We ran r²SCAN on cubic perovskite BaFeO3 (ε_[111] = -1.2%, uniaxial) and found that its a-axis lattice constant is 3.932 Å, its mass density is 6.589 g/cm³, its average nearest-neighbour interatomic distance is 2.126 Å, its shortest Fe nearest-neighbour distance is 1.966 Å, its distance from Fe to its farthest first-shell neighbor is 1.966 Å and its average strain perpendicular to the loading direction is 0.247 %. In experiments on unstrained BaFeO3 (cubic perovskite, Pm-3m), a = 3.97 Å (powder). In experiments on unstrained BaFeO3 (perovskite type), the density is 6.303 g/cm³ (X-ray cell volume). We ran r²SCAN on Pt5Cu3 (Cmmm, orthorhombic) and found that its a-axis lattice constant is 7.462 Å, its cell length b is 7.776 Å, its unit-cell parameter c is 3.856 Å, its mass density is 17.30 g/cm³ and its average nearest-neighbour interatomic distance is 2.659 Å. We ran r²SCAN on InAl3N2As2 (Cm, monoclinic) (6 GPa) and found that its a-axis lattice constant is 12.48 Å, its cell length b is 3.677 Å, its unit-cell parameter c is 6.169 Å, its mass density is 4.813 g/cm³, its average nearest-neighbour interatomic distance is 2.039 Å and its shortest In nearest-neighbour distance is 2.174 Å. We ran r²SCAN+D3(BJ) on C4H11NO2Te (Pmn21, orthorhombic) (3 GPa) and found that its a-axis lattice constant is 7.990 Å, its cell length b is 6.681 Å, its unit-cell parameter c is 5.472 Å, its mass density is 2.646 g/cm³, its average nearest-neighbour interatomic distance is 1.213 Å and its shortest H nearest-neighbour distance is 1.026 Å. We ran r²SCAN on Ca2Cu6P5 (I4/mmm, tetragonal) (ε_biax = -0.8% in the (001) plane) and found that its a-axis lattice constant is 3.959 Å, its unit-cell parameter c is 24.62 Å, its mass density is 5.303 g/cm³, its average nearest-neighbour interatomic distance is 2.427 Å, its shortest P nearest-neighbour distance is 2.248 Å and its distance from P to its farthest first-shell neighbor is 2.379 Å. As measured, unstrained Ca2Cu6P5 (I4/mmm) has a = 4.015, c = 24.657 Å. When KNbO3 (potassium metaniobate) (P4mm, tetragonal) is calculated with HSE06, the a-axis lattice constant is 3.955 Å, the unit-cell parameter c is 4.135 Å, the mass density is 4.621 g/cm³, the average nearest-neighbour interatomic distance is 2.078 Å, the shortest O nearest-neighbour distance is 1.821 Å and the distance from O to its farthest first-shell neighbor is 1.987 Å. In the lab, it shows a = 3.997 Å (tetragonal perovskite). In the lab, KNbO3 (distorted perovskite, Amm2) shows a density of 4.62 g/cm³. When AlB5N6 (P3m1, trigonal) is calculated with r²SCAN, the a-axis lattice constant is 2.645 Å, the unit-cell parameter c is 13.14 Å, the mass density is 3.442 g/cm³, the average nearest-neighbour interatomic distance is 1.576 Å, the shortest N nearest-neighbour distance is 1.529 Å and the distance from N to its farthest first-shell neighbor is 1.618 Å. We ran PBEsol on Fe6CdSi (R-3m) (spins ferromagnetic) and found that its a-axis lattice constant is 4.057 Å, its unit-cell parameter c is 20.04 Å, its mass density is 8.296 g/cm³ and its average nearest-neighbour interatomic distance is 2.391 Å. When LiSmPd2P2 (P-3m1, trigonal) is calculated with PBEsol, the a-axis lattice constant is 4.100 Å, the unit-cell parameter c is 6.593 Å, the mass density is 7.477 g/cm³, the average nearest-neighbour interatomic distance is 2.533 Å, the shortest Pd nearest-neighbour distance is 2.410 Å and the distance from Pd to its farthest first-shell neighbor is 2.589 Å. We ran HSE06 on MgBeZn4S6 (Cm, monoclinic) and found that its a-axis lattice constant is 6.566 Å, its cell length b is 11.37 Å, its unit-cell parameter c is 6.209 Å, its mass density is 3.490 g/cm³, its average nearest-neighbour interatomic distance is 2.254 Å and its angle β between the conventional lattice vectors a and c is 90.03 degrees. We ran HSE06+D3 on C6Cl2N2S4 (P21/c) (+1.2% biaxial strain in the (001) plane) and found that its a-axis lattice constant is 4.032 Å, its cell length b is 8.225 Å, its unit-cell parameter c is 15.43 Å, its mass density is 1.950 g/cm³, its average nearest-neighbour interatomic distance is 1.480 Å and its shortest Cl nearest-neighbour distance is 1.702 Å. In experiments on C6Cl2N2S4 (P21/c), a = 3.85, b = 7.958, c = 15.528 Å (293 K, X-ray diffraction, on the paper's own axes). When Cr4AlN3 (P63/mmc, hexagonal) is calculated with r²SCAN, the a-axis lattice constant is 2.922 Å, the unit-cell parameter c is 22.73 Å, the mass density is 5.474 g/cm³ and the average nearest-neighbour interatomic distance is 2.116 Å.